Calculated properties

Within DFT-PBEsol, the neutral titanium vacancy (VTi) (site 1 of 2) in rhombohedral ordered Hf0.2Ti0.8N (R-3m) (40-atom cell, from the pure elements) is found to have an E_form of 3.97 eV.
Within PET-MAD-S 1.6 (machine-learned potential), a rhombohedral Ga2Al3P3As2(11-20) slab (R3m) (4.0 Å film) is found to have a γ_surf of 0.70 J m-2.
A two-dimensional (2D) nanosheet of tolbachite (CuCl2) (2 layers) was studied in PBEsol+D3, where its electron affinity (EA) equals 6.28 eV.
Within DFT-PBEsol, an orthorhombic PdS2(010) slab (Pbca) (8.4 Å film) is found to have an electron affinity (EA) of 4.91 eV.
Within optB88-vdW, a two-dimensional (2D) nanosheet of 1T-HfS2 (2 layers) is found to have an E_vac − E_VBM of 6.75 eV.
Within PW91, a sheet of NbSSe (P63mc) (1 layer) (remark: doubtful: it includes the strain energy of another functional's geometry) is found to have a formation enthalpy of -0.97 eV per atom.
a FeB-type TiSi(010) slab (Pnma) (7.2 Å film) was studied in LDA (VWN) (remark: doubtful: it includes the strain energy of another functional's geometry), where its γ_surf equals 2.31 J m-2.
Within DFT-PBE, a trigonal Pt2Ga3(0001) slab (P-3m1) (10.4 Å film) is found to have an electron work function of 4.21 eV.
Within MACE-MPA-0 (machine-learned potential), a neutral Bi vacancy (site 1 of 2) in CaCdBi4O12 (Pm) (36-atom cell, from the pure elements) is found to have an E_form of 8.77 eV.
Within DFT-PBEsol, a fcc Ti(001) slab (6.1 Å film) is found to have a theoretical electronic band gap of 0.00 eV. Experiment gives bulk Ti (P63/mmc) a band gap of 0 eV (a metal, no gap).
The (110) surface of KF (Fm-3m) (16.9 Å film) was studied in DFT-PBEsol, where its mean nearest-neighbour (NN) spacing equals 2.598 angstrom, its slab thickness d between the centres of the outermost atoms equals 14.84 angstrom and its closest atom–atom distance equals 2.544 angstrom.
Within hybrid DFT (HSE06), rhombohedral PbSnSSe (R3m) is found to have a theoretical Eg^dir of 0.435 eV.